Within r²SCAN, triclinic bismuth orthoniobate (P-1) is found to have a formation energy of -2.30 eV/atom.

Within MACE-MPA-0 (machine-learned potential), trigonal Zn5Ni5CdCa (P3m1) is found to have a volume of 15.0 Å³/atom.

Within PBE, L12 Pt3Ni (biaxially strained by -2.4% in the (110) plane) (remark: doubtful) is found to have an energy relative to the unstrained cell of 18.67 meV/atom and a mean in-plane stress, positive in tension of -7.859 GPa.

Within PBE, Ba2BiTaO6 (I4/m) (+1.2% uniaxial strain along [001]) is found to have a computed band gap of 2.63 eV. In experiments on Ba2BiTaO6 (R-3), the band gap is 3.2 eV (film, 40 nm, optical absorption).

monoclinic MnCdS2 (Cm) was studied in r²SCAN, where its largest spin moment on one atom equals 4.357 μB.

orthorhombic NiPt5Ge3Si (Amm2) was studied in MACE-MPA-0 (machine-learned potential) (remark: without LO-TO splitting), where its highest zone-center phonon equals 350 cm-1.

Within MACE-MPA-0 (machine-learned potential), triclinic Ti2SiGeN4O2 (P1) is found to have a volume of 15.2 Å³/atom.

Within PBE, monoclinic Cd4SSe2Te (Pm) (uniaxial strain ∥ [010]: -1.5%) is found to have a lattice constant a of 7.226 Å, a lattice constant b of 4.348 Å, a lattice constant c of 7.691 Å, a density of 5.272 g/cm³, a mean distance to the nearest neighbour of 2.647 Å and a shortest distance from Te to its first shell of neighbours of 2.798 Å.

tetragonal Tc2ThSi2 (I4/mmm) (biaxially strained by +1.6% in the (001) plane) was studied in r²SCAN, where its strain normal to the (001) plane equals -2.039 %.

Within PBEsol, TaNbC2 (P3m1) (remark: doubtful: it includes the strain energy of another functional's geometry) is found to have a formation energy of -0.67 eV/atom.

HfZrVTe6 (P3m1) (+4.5% uniaxial strain along [1-100]) was studied in PBE+D3(BJ), where its mean transverse strain equals -1.032 %.

Within PBEsol, cubic Ta2LiRbO6 (Fm-3m) is found to have a volume of 12.6 Å³/atom.